Simulation summary

compound; symmetry; system; method; remark; highest zone-center phonon [cm-1]; measured
BaGaAlSe₄; #125; biaxial ε_∥ = +1.5%, (001) plane; hybrid DFT (HSE06); without LO-TO splitting; 402; -
ZrGeO₄; #65; at 6 GPa; DFT-PBEsol; without LO-TO splitting; 814; ZrGeO4 (I41/a) at ambient pressure: highest zone-centre phonon = 802 cm⁻¹ (powder, Raman spectroscopy)